Simulation summary

crystal & symmetry & system & theory & remark & result & measured \\
\hline
La2IrAu3Ga4 & C222 & Ag substituting for Au (5-fold site), 1 in 9 & DFT (r2SCAN) & - & substitutional energy 1.02 eV & - \\
Sb3Ti5 & - & (101) film, about 7 Å thick, with Zr for the outermost Ti & DFT (r2SCAN) & - & density of states within about 0.2 eV of the Fermi energy 0.918 states/eV per atom & - \\
Mn2Pt3Ti & Cmmm & - & DFT (r2SCAN) & not the ground state; doubtful & polycrystalline longitudinal sound velocity 4.555 km/s; S-wave velocity of the polycrystalline material 2.382 km/s; Debye temperature derived from elastic moduli 321.3 K & - \\
CuAl2-type NiTa2 & - & - & EAM (force field) & - & V/N 15.4 Å³ per atom & volume 15.55 Å³/atom (diffraction) \\
Bi2GaIn (110) & C2/m & 8.5 Å film & HSE12s & doubtful: it includes the strain energy of another functional's geometry & E_surf 0.38 J m⁻² & - \\
As4Cd2Ge & Pnma & Pb atom occupying a Ge lattice site, 1 in 4 & DFT (LDA) & doubtful: it includes the strain energy of another functional's geometry & substitutional energy 0.75 eV & - \\
Ca3Pt2Ge3 & P21/m & - & DFT (PBEsol) & - & density of states within about 0.4 eV of the Fermi energy 0.498 states/eV per atom & - \\
Ga2SeS & - & N substituting for S in a sheet, 1 in 8 & sX-LDA & - & computed gap between the highest occupied and lowest unoccupied levels 1.160 eV; net spin magnetisation per cell 1 μB; maximum local spin moment 0.621 μB & - \\
AgAu8Zn6 & R-3 & - & HSE12s & - & computed E_g 0.00 eV & - \\
CoCuNi2 (100) & I4/mmm & 3.5 Å film & DFT (PBEsol) & - & electron work function 4.95 eV & - \\
L12 TiAl3 & Pm-3m & Na substituting for Ti, 1 in 8 & r²SCAN+SOC & - & substitutional energy 1.96 eV & - \\
Y2ZnAl & Amm2 & Sn substituting for Zn, 1 in 6 & PET-OMAD-S (machine-learned potential) & - & substitutional energy -1.09 eV & - \\
Ca2PdPt3Si4 & C222 & neutral Pt interstitial, 30-atom cell & TPSS & - & density of states within about 0.4 eV of the Fermi energy 0.413 states/eV per atom & - \\
CF3Sc3 & R-3 & sheet, 1 layer & TM & - & density of states within about 0.2 eV of the Fermi energy 0.407 states/eV per atom & - \\
I2RbTl & R-3m & Cd atom occupying a Tl lattice site, 1 in 7 & hybrid DFT (HSE06) & - & computed maximum gap around the Fermi energy 1.783 eV; computed gap between the highest occupied and lowest unoccupied levels 1.033 eV; net spin magnetisation per cell 1 μB & - \\
Al7GaP8 & P-42m & Si atom occupying an Al lattice site (site 2 of 4), 1 in 14 & DD-r²SCANH & - & computed maximum gap around the Fermi energy 1.999 eV; computed gap between the highest occupied and lowest unoccupied levels 0.000 eV & - \\
IrRhSnZn & - & (110) film, about 9 Å thick, with Ru for the outermost Ir & hybrid DFT (HSE06) & - & computed E_g 0.00 eV & - \\
As2CaY2 & P4/mbm & - & vdW-DF-cx & - & density of states within about 0.2 eV of the Fermi energy 0.294 states/eV per atom & - \\
Ba2Hf3O8 (110) & C2/m & 5.7 Å film & DFT (PBEsol) & - & computed lowest direct bandgap 3.544 eV & - \\
Al6CoGa2 (001) & Immm & 18.7 Å film & PBEsol+DMFT & - & max. long-lived d moment (PM state) 0.049 μB; largest instantaneous d-shell moment m_inst 1.290 μB; effective mass enhancement 1.045 & - \\
Au2MgMn (110) & Fm-3m & 9.0 Å film & PBEsol+DMFT & - & max. long-lived d moment (PM state) 3.881 μB; largest instantaneous d-shell moment m_inst 3.940 μB & - \\
Ca4InZn3 & I4/mmm & neutral antisite Ca on the In sublattice, 32-atom cell & DFT (r2SCAN) & - & density of states within about 0.4 eV of the Fermi energy 0.636 states/eV per atom & - \\
Hf4NiSi & P4/mcc & (101) surface, 4.0 Å film & hybrid DFT (HSE06) & - & computed E_g 0.00 eV & - \\
As2In3P & P6_3mc & neutral missing P atom, 36-atom cell, from the pure elements & DFT (r2SCAN) & - & formation energy E_f 2.70 eV & - \\